First-principles data

* tetragonal B2 Nb3 [P4/mbm, #127]: r2SCAN heat of formation -0.72 eV atom⁻¹
* trigonal N3 Sc2 Y1 (10-10) [P-3m1, #164], film 11.2 angstroms in thickness: AM05 electronic DOS in a window of about ±0.2 eV centered on the Fermi energy 0.276 states/eV per atom
* orthorhombic Ag1 Co1 Sn2 (010) [Pmn2_1, #31], film 6.9 angstroms in thickness: WC calculated bandgap 0.00 eV
* monoclinic Ge1 N4 Si2 [P2_1/m, #11], neutral vacancy on the nitrogen sublattice (site 3 of 4), simulation box of 28 atoms: AM05 (remark: doubtful) total magnetic moment per cell 0.458 μB, largest local magnetic moment (spin contribution) 0.065 μB
* cubic Cl6 Cs1 Rb1 Sn1 [F-43m, #216], neutral cesium on the rubidium site, simulation box of 36 atoms: HSE06 calculated largest gap near EF 3.915 eV, calculated energy gap between occupied and unoccupied states 3.915 eV
* orthorhombic O4 Pb1 Si1 (100) [Pmn2_1, #31], film 7.5 angstroms in thickness: LDA work function φ 6.73 eV
* tetragonal Se1 Te1 Zn2 [P-4m2, #115], tellurium-site antimony, site fraction 1/8: PBE+D3 (remark: doubtful: it includes the strain energy of another functional's geometry) ΔE_sub 1.60 eV
* CuPt-ordered Ga2PAs (11-20), film 7.8 angstroms in thickness: LDA calculated smallest valence-to-conduction band gap at the same k-point 1.621 eV; vs measured: GaP0.5As0.5 (alloy, F-43m): smallest direct gap = 2.04 eV (polycrystal, 1e+17 carriers per cm³, 300 K, electroreflectance)
* monoclinic Al1 Ga1 O3 [Cm, #8], neutral vacancy on the aluminum sublattice (6-fold site), 30-atom host supercell, chemical potentials taken from the elemental phases: PBE formation energy E_f 12.02 eV
* AlBN2 [P3m1]: HSE03 calculated bandgap 5.22 eV
* wurtzite SiGe [P63mc], (11-20) surface, 3.9 Å film, hydrogen-capped: PBEsol IP 5.52 eV
* rhombohedral Br1 O3 Rb1 (11-20) [R3m, #160], film 9.2 angstroms in thickness: PBEsol γ_surf 0.18 J/m^2
* tetragonal Al4 Cu1 Pt1 [I422, #97]: PBEsol electronic DOS in a window of about ±0.4 eV centered on the Fermi energy 0.360 states/eV per atom
* Hf2GeSiO8 [I-4], Nb substituting for Hf (site 1 of 2), 1 in 4: PBEsol (remark: doubtful) total magnetic moment per cell 0.999 μB
* rhombohedral C2 Nb1 Zr1 [R-3m, #166], neutral interstitial carbon, 28-atom host supercell, chemical potentials taken from the elemental phases: PBEsol formation energy E_f 4.07 eV
* tetragonal Al3 Cu1 [P4/mmm, #123], neutral vacancy on the aluminum sublattice (next to 8 Al and 4 Cu), simulation box of 32 atoms: LDA (remark: doubtful) electronic DOS in a window of about ±0.4 eV centered on the Fermi energy 0.372 states/eV per atom
* trigonal Ag1 Al1 Co1 (11-20) [P3m1, #156], film 5.6 angstroms in thickness: PBE electronic DOS in a window of about ±0.2 eV centered on the Fermi energy 0.865 states/eV per atom, spin polarisation in the vicinity of the Fermi level -55.04 %, largest local magnetic moment (spin contribution) 1.564 μB
* ZrGeO4 [I41/a]: r2SCAN (remark: doubtful: it includes the strain energy of another functional's geometry) heat of formation -2.83 eV atom⁻¹
* O1 Zn1 (10-10), film 5.7 angstroms in thickness: PBEsol IP 5.94 eV; vs measured: ionisation energy = 8 eV ((10-10) face)
* rhombohedral N1 Te2 Ti1 Zr1 [R3m, #160], isolated sheet, 2 layers thick: PBE+D3(BJ) avg. NN distance rNN 2.475 Å, separation of the outermost nuclei along the surface normal 16.23 Å, mean layer spacing 9.828 Å
* Y2Sc2InN5 [C2/m], neutral N vacancy (next to 2 Sc and 4 Y), 30-atom cell, from the pure elements: PBEsol formation energy E_f 3.82 eV
* tetragonal S1 Se1 Te2 Zn4 [P-42m, #111], neutral vacancy on the selenium sublattice, simulation box of 32 atoms: r2SCAN avg. 1NN radial relaxation around the defect (+ outward, − inward) 0.004 Å, largest displacement of a host atom 0.738 Å
* tetragonal Al2 Cu1 Mn1 (110) [P4/mmm, #123], film 4.0 angstroms in thickness: PBEsol work function φ 4.53 eV
* orthorhombic PtSi [Pnma], (001) surface, 15.0 Å film: PET-OMat-S (machine-learned potential) γ_surf 1.39 J/m^2
* orthorhombic Al1 Ga1 N2 [Pmc2_1, #26]: HSE06@PBE calculated bandgap 4.13 eV
* orthorhombic Pd1 Pt1 Si2 [Pmc2_1, #26]: MACE-MPA-0 (machine-learned potential) bulk modulus 166 GPa
* chalcopyrite CuInS2 (110) [I-42d, #122], film 7.8 angstroms in thickness: MACE-MPA-0+D3(BJ) (machine-learned potential) γ_surf 0.67 J/m^2
* tetragonal Hf1 O4 Ti1 (100) [I-4m2, #119], film 3.9 angstroms in thickness: WC electron affinity (EA) 3.42 eV
* triclinic Al5 C3 Ga7 [P1, #1]: SevenNet-l3i5 (machine-learned potential) bulk modulus 54 GPa
* chalcopyrite CuGaS2 (110) [I-42d, #122], film 5.6 angstroms in thickness: PBEsol γ_surf 0.52 J/m^2
* Rh2S3, (0001) film, about 8 Å thick: WC IP 5.16 eV
* monoclinic Al1 B1 Ga1 In2 Sb5 [C2, #5]: PBEsol heat of formation 0.09 eV atom⁻¹